Computed values

| formula | symmetry | case | experiment | functional | remark | result |
|---|---|---|---|---|---|---|
| MoTi | Cmmm | - | - | DFT-PBE | - | formation energy from the elements -0.08 eV per atom |
| ZnMgSiO4 | C2/m | [010] axis strained uniaxially by -1% | - | GLLB-SC | doubtful | hole eff. mass (directional harmonic avg.) 3.624 m_e |
| Rb2GeS3 | C2/m | (001) in-plane biaxial strain of +3% | unstrained Rb2GeS3 (C2/m): volume = 30.40 Å³/atom (296 K, diffraction) | AM05 | - | V/N 33.1 Å³/atom |
| Ta2ZrC3 | P-3m1 | - | - | rev-vdW-DF2 | - | V/N 11.7 Å³/atom |
| Sb2Se2Te | - | nanosheet, in-plane strain: -1.5%, biaxial | - | MACE-MPA-0 (machine-learned potential) | - | ΔE vs. the undeformed cell 2.885 meV per atom; avg. in-plane σ_2D (tension > 0) -1.038 N/m |
| niobium pentoxide (Nb2O5) | P2/m | - | density = 4.55 g/cm³ (H-Nb2O5), a = 21.08, b = 3.83, c = 19.33 Å (298 K, powder X-ray diffraction, on the paper's own axes) | DFT-r2SCAN | - | ρ 4.566 g/cc; average nearest-neighbor distance 1.922 Å; lattice parameter a 3.835 Å; lattice parameter b 3.852 Å; c-axis lattice parameter 6.780 Å; lattice angle β of the conventional cell 105.1 deg |
| In2GaAs3 | P3m1 | +4.5% biaxial strain in the (0001) plane | - | DFT-PBEsol | - | lattice parameter a 4.394 Å; c-axis lattice parameter 10.07 Å; ρ 5.167 g/cc; average nearest-neighbor distance 2.576 Å; shortest In–X distance (X in the first shell) 2.635 Å; distance from In to its farthest first-shell neighbor 2.671 Å |
| Ga2SeS | R3m | +3.38% shear, axes [1-100] and [0001] | unstrained Ga2SeS (alloy, P63/mmc): electronic permittivity = 6.21 (single-oscillator fit of optical refractive index) | PBE+D3(BJ) | doubtful | mean high-frequency relative permittivity 7.268; long-wavelength refractive index n_∞ averaged over polarisation directions 2.696 |